Computed values

[r²SCAN+rVV10] W2Bi3SbO12 (space group P1, triclinic): total magnetic moment per atom = 0.00 μ_B/atom
[HSE06] CdAg2SiS4 (space group I-42m, tetragonal): calculated smallest direct gap = 2.28 eV, calculated band gap with SOC = 2.14 eV [expt.: CdAg2SiS4 (Pmn21): band gap = 2.56 eV (powder, diffuse reflectance)]
[r²SCAN] AlNiCa2O5 (space group Ima2, orthorhombic): total magnetic moment per atom = 0.11 μ_B/atom
[r²SCAN] SnCu2Li (21-30) surface (space group P6_3/mmc, hexagonal): WF = 3.83 eV
[r²SCAN+rVV10] AgNbO3 (silver niobate) (space group Cmcm, orthorhombic) (remark: with most of the surface rearranged): elongation of the Wulff polyhedron = 1.091, flatness of the Wulff construction = 1.11, fractional area of the dominant set of symmetry-equivalent faces on the Wulff polyhedron = 36 %, weighted surface energy of the Wulff shape = 1.14 J m⁻², energy of formation of a 5 nm nanocrystal = -2.005 eV atom⁻¹, Wadell sphericity of the Wulff polyhedron = 0.95
[r²SCAN] Al6Cr (space group Cmcm, orthorhombic): average volume per atom = 15.7 Å^3/atom
[r²SCAN] Ti7GeO16 (011) surface (space group P1, triclinic): surface energy per unit area = 1.08 J m⁻²
[r²SCAN] Zr2InS4 (001) surface (space group P2/m, monoclinic) (remark: on (001), next to In): final-state energy for NH3 dissociation onto adjacent sites (r2SCAN) = 1.06 eV
[r²SCAN+rVV10] NaZnPO4 (space group P21/c): compression modulus = 55 GPa
[r²SCAN] Ga7Cu5Dy (001) surface (space group Imm2, orthorhombic): surface energy per unit area = 1.05 J m⁻²
[r²SCAN] TaIrSi (space group Pnma), (112) surface: surface energy per unit area = 2.42 J m⁻²
[r²SCAN] Y4TeS2 (space group Cmcm, orthorhombic): elongation of the Wulff polyhedron = 1.06, flatness of the Wulff construction = 1.05, fractional area of the dominant set of symmetry-equivalent faces on the Wulff polyhedron = 46 %, weighted surface energy of the Wulff shape = 0.795 J m⁻², energy of formation of a 5 nm nanocrystal = -1.546 eV atom⁻¹, Wadell sphericity of the Wulff polyhedron = 0.91
[r²SCAN] Hg2GeSiP4 (space group I-4): formation enthalpy = -0.07 eV atom⁻¹
[r²SCAN] L10 MnPd (space group P4/mmm): ρ = 9.12 g/cm3, signed distance to the hull of all other phases (positive above) = -79 meV per atom, cohesion energy = 4.21 eV atom⁻¹, density of states at the Fermi level = 0.11 per eV per atom
[r²SCAN] Nb3AlC2 (space group P63/mmc), dilute P solute: ΔH_sol(P) = -0.06 eV, solution enthalpy ΔH_sol of P at the solid solubility limit = 1.85 eV, V(cell with one P solute) − V(pristine cell) = -4.7 Å3
[r²SCAN] InZr3N (space group Cmcm, orthorhombic), isolated Cu impurity: ΔH_sol(Cu) = -0.06 eV, solution enthalpy ΔH_sol of Cu at the solid solubility limit = 0.52 eV, V(cell with one Cu solute) − V(pristine cell) = -7.8 Å3, enthalpy of solution at saturation relative to that from the pure element = 0.58 eV
[HSE06] In2Mo3O12 (indium molybdate) (space group Pbcn, orthorhombic): calculated smallest direct gap = 5.66 eV, ρ = 3.68 g/cm3, signed distance to the hull of all other phases (positive above) = -87 meV per atom
[an optimally tuned hybrid with spin-orbit coupling] LiGaO2 (space group Pna21): calculated electronic band gap = 6.45 eV [expt.: band gap = 5.6 eV (orthorhombic)]
[r²SCAN+rVV10] Bi3AsTe2 (110) surface (space group C2/c, monoclinic) (remark: perhaps lowered by a distortion): surface energy per unit area = 0.28 J m⁻²
[an optimally tuned hybrid (PBE-based)] InAlSb2 (space group P-4m2): tuned SR EXX fraction = 27.5 %, position variance ⟨r²⟩ − ⟨r⟩² of the tuning Wannier function = 4.56 Å²
[HSE06] LiSiB (space group P63mc): formation enthalpy = -0.10 eV atom⁻¹
[r²SCAN] AlMn5 (space group P2/m, monoclinic): compression modulus = 77 GPa
[r²SCAN+rVV10] K2NiF4-type strontium orthotitanate: modulus of rigidity = 84 GPa, Young's modulus = 212 GPa
[r²SCAN] FeCo6Ga5 (space group P-3m1): compression modulus = 193 GPa